* tetragonal NbAs [I4<sub>1</sub>md, no. 109], at 5 gigapascals: PET-OMAD-S (machine-learned potential) elastic stiffness c44 80.79 GPa, Poisson's ratio (Voigt–Reuss–Hill average) 0.303, longitudinal sound velocity v<sub>l</sub> (polycrystalline) 5.850 km/s, S-wave velocity of the polycrystalline material 3.112 km/s, θ<sub>D</sub>^el 405.1 K; vs lab value: NbAs (Weyl semimetal phase, I41md) at ambient pressure: Debye temperature 450 K (single crystal, calorimetric, thermal relaxation calorimetry)
* zinc-blende GaP [F-43m]: WC effective mass of electrons 0.32 mₑ; vs lab value: electron mass 0.25 m_e (n-type, cyclotron mass, B along [100], pulsed-field cyclotron resonance)
* zinc-blende BAs: PET-OMat-S (machine-learned potential) V/N 14.0 A^3/atom; vs lab value: volume 13.63 Å³/atom (diffraction)
* tetragonal RbN<sub>2</sub> [I4/mmm, no. 139]: MACE-MPA-0 (machine-learned potential) E<sub>form</sub> -0.22 eV/atom
* cubic AlCo [P2<sub>1</sub>3, no. 198]: PET-OMat-S (machine-learned potential) V/N 12.1 A^3/atom
* tetragonal ordered Mg<sub>0.5</sub>Hg<sub>0.5</sub>Se [P-4m2, no. 115], in the unit cell of MgCdSe<sub>2</sub>: PBEsol+D3 theoretical E<sub>g</sub>^dir 0.638 eV
* zinc-blende CdS, at 4 gigapascals: PBE effective mass of electrons 0.13 mₑ; vs lab value: CdS (hexagonal, P63mc) at ambient pressure: electron mass 0.21 m_e
* Ta3Sb [Pm-3n]: PBE V/N 18.6 A^3/atom; vs lab value: volume 18.24 Å³/atom (diffraction)
* cubic ZnCNi<sub>3</sub> [Pm-3m, no. 221]: PBEsol density 8.177 g/cm^3, average nearest-neighbor distance ⟨d<sub>NN</sub>⟩ 2.014 Å, a-axis lattice constant 3.720 Å, ⟨d<sub>NN</sub>⟩ (Zn site, 12-fold coordination) 2.630 Å
* rock-salt PbTe [Fm-3m, no. 225], at 2 gigapascals: LDA theoretical E<sub>g</sub>^dir 0.479 eV; vs lab value: PbTe (rocksalt, Fm-3m) at ambient pressure: smallest direct gap 0.32 eV (300 K, direct)
* cubic BiK<sub>3</sub> [Fm-3m, no. 225]: r2SCAN density 3.398 g/cm^3, average nearest-neighbor distance ⟨d<sub>NN</sub>⟩ 3.727 Å, a-axis lattice constant 8.607 Å, ⟨d<sub>NN</sub>⟩ (Bi site, 8-fold coordination) 3.727 Å; vs lab value: a = 8.805 Å (BiF3 type); BiK3 (hexagonal, P63/mmc): density 2.98 g/cm³ (calculated (X-ray) density)
* tetragonal AlPt<sub>2</sub>Ti [P4mm, no. 99]: LDA density of states within about 0.2 eV of the Fermi energy 0.515 states/eV per atom, mean Fermi velocity ⟨v<sub>F</sub>⟩ 3.138 10⁵ m/s